First-principles data

trigonal In₅GaP₃Sb₃ (No. 156), Bi_Sb (site 1 of 3), on 1 of 9 sublattice sites; DFT-PBEsol; computed HOMO-LUMO gap: 0.000 eV
monoclinic Zr₃C₂O (No. 12); DFT-r2SCAN; a-axis lattice constant: 5.723 angstrom; cell length b: 9.910 angstrom; c-axis lattice parameter: 5.738 angstrom
orthorhombic Al₃PAsSb (No. 21); PET-MAD-S 1.6 (machine-learned potential); formation enthalpy: -0.49 eV/atom
FeSi2 (P4/mmm), (001) surface, 10.2 Å film; DFT-HSE06; work function φ: 5.71 eV; vs experiment: FeSi2 (Cmce): work function 4.7 eV (film, ultraviolet photoelectron spectroscopy)
K2NaCrH6 (Fm-3m), neutral H vacancy, 30-atom cell, from the pure elements; DFT-PBEsol; E_f: 1.01 eV
orthorhombic WReS₄ (No. 59), 2D sheet, 1 monolayer; rVV10; formation enthalpy: -0.54 eV/atom
(112̄0) trigonal CoNi₄Cu₃ surface (No. 156), 3.7 Å thick layer; DFT-PBEsol; surface energy σ: 2.42 J/m²
(110) orthorhombic NaO surface (No. 64), 4.3 Å thick layer; DFT-HSE06; computed band-gap energy: 3.05 eV
monoclinic K₃NaAu₂Bi₂ (No. 6), Ag_Au, on 1 of 8 sublattice sites; DD-PBE0; computed largest energy gap near the Fermi level: 1.089 eV; computed HOMO-LUMO gap: 1.089 eV
(112̄0) rhombohedral SnHgS₂ surface (No. 166), 5.4 Å thick layer; DFT-PBEsol; valence band maximum below the vacuum level: 5.47 eV
BaGa4 (I4/mmm); DFT-r2SCAN (remark: doubtful); near-Fermi-level density of states (DOS, window half-width ≈ 0.4 eV): 0.242 states/eV per atom
(010) orthorhombic Cd₂SnO₄ surface, 9.9 Å thick layer; HISS; computed Eg (direct): 2.983 eV